{"compound": "Ni₄SiGe₃", "space_group": "Cm, no. 8", "method": "DFT (PBEsol)", "volume per atom [Å^3/atom]": 13}
{"compound": "Nb₂S₂TeSe", "space_group": "R3m, no. 160", "system": "ε_biax = +1.5% in the (0001) plane", "method": "PBE+D3(BJ)", "volume per atom [Å^3/atom]": 21}
{"compound": "TiNb₃O₈", "space_group": "P2/m, no. 10", "method": "PET-OMat-S (machine-learned potential)", "volume per atom [Å^3/atom]": 12}
{"compound": "HgCd₂S₂Se", "space_group": "P3m1, no. 156", "method": "CHGNet 0.3.0 (machine-learned potential)", "volume per atom [Å^3/atom]": 28}
{"compound": "zinc blende cuprous bromide", "system": "+2% [111] uniaxial strain", "method": "GFN1-xTB (tight binding)", "volume per atom [Å^3/atom]": 25, "lab value": "unstrained CuBr (F-43m): volume = 23.09 Å³/atom (diffraction)"}
{"compound": "LiMgPdAu", "space_group": "F4̄3m, no. 216", "method": "DFT (PBE)", "volume per atom [Å^3/atom]": 16}
{"compound": "MnFePt2", "space_group": "Pmmm", "system": "+0.8% uniaxial strain along [010]", "method": "DFT (PBE)", "volume per atom [Å^3/atom]": 14}
{"compound": "Hg₃STe₂", "space_group": "P3m1, no. 156", "method": "Stillinger-Weber (force field)", "volume per atom [Å^3/atom]": 31}
{"compound": "rutile stannic oxide", "method": "DFT (PBEsol)", "volume per atom [Å^3/atom]": 13, "lab value": "volume = 11.91 Å³/atom (diffraction)"}
{"compound": "NbZrO₄", "space_group": "P4̄m2, no. 115", "system": "ε_biax = +1.2% in the (001) plane", "method": "DFT (PBEsol)", "volume per atom [Å^3/atom]": 11}
{"compound": "jadeite (NaAlSi₂O₆)", "space_group": "C2/c, no. 15", "system": "ε_biax = -1.5% in the (001) plane", "method": "PET-OMat-S+D3(BJ) (machine-learned potential)", "volume per atom [Å^3/atom]": 10, "lab value": "unstrained NaAlSi2O6 (C2/c): volume = 10.03 Å³/atom (diffraction)"}
{"compound": "Mg₃Sb₂As₂P₂", "space_group": "Cmm2, no. 35", "system": "+1% [010] uniaxial strain", "method": "MACE-MPA-0 (machine-learned potential)", "volume per atom [Å^3/atom]": 27}
{"compound": "AgSbPCl", "space_group": "Amm2", "method": "PBE+D3(BJ)", "volume per atom [Å^3/atom]": 21}
{"compound": "Ti₄C₃N", "space_group": "R3̄m, no. 166", "system": "ε_biax = +2.4% in the (0001) plane", "method": "CHGNet 0.3.0 (machine-learned potential)", "volume per atom [Å^3/atom]": 10}
{"compound": "MgCdZn₃Te₅", "space_group": "R3m, no. 160", "method": "DFT (PBE)", "volume per atom [Å^3/atom]": 32}
{"compound": "Cd₂TiSnO₆", "space_group": "R3, no. 146", "method": "DFT (r2SCAN)", "volume per atom [Å^3/atom]": 13}